We ran the Hubbard-I limit (on PBEsol, with multiplets scaled to measurement) on GdY2Zn3 in #123 and found that its f-ion valence in the Hubbard-I approximation is 3 and its Hubbard-I excitation energy for fⁿ → fⁿ⁺¹ + valence-band hole is 4.3 eV.
We ran HSE06 hybrid DFT on KLuSnO4 in #59 and found that its calculated direct band gap is 4.09 eV.
We ran LDA on fluorine on the Si(111) surface strained by +2% (remark: counted from the hydrogen-terminated face) and found that its Δ(surface stress) is -0.338 N/m.
When a (1 0 1)-oriented HfPd2 surface in #139 is calculated with r2SCAN meta-GGA, the WF is 4.38 eV.
We ran r2SCAN meta-GGA on HoAuSi in #186 (remark: 4f moments left out) and found that its net magnetization is 0.00 Bohr magnetons per atom.
When Nb2In5 in #127 (NSP calculation) is calculated with r²SCAN+rVV10, the volume per atom is 21.4 A^3/atom.
When LaFeSi in #129 (NSP calculation) is calculated with DFT (PBE), the volume per atom is 20.1 A^3/atom.
We ran r²SCAN+rVV10 on a (2 1 0)-oriented BaPtGa surface in #198 and found that its WF is 3.04 eV.